DFT results

In2GaAsSb2 [Imm2], (010) surface, 13.5 Å film by DFT (PBE) → WF 4.49 eV
AgCuBr2 [R3m, #160], Hg(Ag) center, 1/7 substitution by PBE+D4 (remark: doubtful: it includes the strain energy of another functional's geometry) → substitution energy 0.16 eV
CdI2-type tin diselenide, neutral Sn(Se) center, cell size N_atoms = 27 by DFT-LDA → calculated gap between the highest occupied and lowest unoccupied levels 0.000 eV
ScInGa2O6 [P-3m1, #164] by DFT (PBEsol) → elastic stiffness constant C13 138.3 GPa, elastic stiffness constant C33 270.6 GPa, elastic stiffness constant C44 98.47 GPa
erniggliite (Tl2As2SnS6), neutral S(Tl) center, cell size N_atoms = 33 by HSE06@PBE → calculated gap between the highest occupied and lowest unoccupied levels 0.970 eV, total magnetic moment per cell 1 μB, maximum site-projected spin moment 0.240 μB
In6Ga6S6TeSe5 [P31m, #157] by PBE+D3(BJ) → V/N 25.7 A^3/atom
silver, (111) surface, slab thickness = 18.7 Å by r2SCAN meta-GGA → WF 4.40 eV; vs experiment: work function 4.6 eV (fcc, (111) face, 300 K, UPS secondary electron cutoff)
ScAl2Ga3As6 [P31m, #157] by DFT (PBEsol) → ρ 4.434 g/cm3, average distance from each atom to its closest neighbor 2.464 Å, a-axis lattice constant 7.036 Å, c lattice constant 6.618 Å, average distance between Al and its 4 nearest neighbours 2.442 Å, average distance between Sc and its 4 nearest neighbours 2.609 Å
ordered Sc0.5Al0.5N [R-3m, #166], (10-10) surface, slab thickness = 4.4 Å by DFT (PBEsol) → conduction band minimum below the vacuum level 3.29 eV
PdNi2 [P-3m1] by MEAM (force field) → G_VRH 72.11 GPa, VRH Young's modulus 191.7 GPa, elastic stiffness constant C11 308.5 GPa, elastic stiffness constant C12 142.2 GPa, elastic stiffness constant C13 118.2 GPa, elastic stiffness constant C33 311.1 GPa
GaAl2Sb3 [P3m1, #156], (11-20) surface, slab thickness = 6.6 Å by DFT (PBE) (remark: doubtful: the gap is so narrow that the bands may be crossed or inverted) → calculated electronic band gap 0.07 eV
ordered GaSe0.5S0.5 [C2/m, #12], 2D slab, 2-layer stack by PBE+D4 → calculated minimum direct energy gap 1.792 eV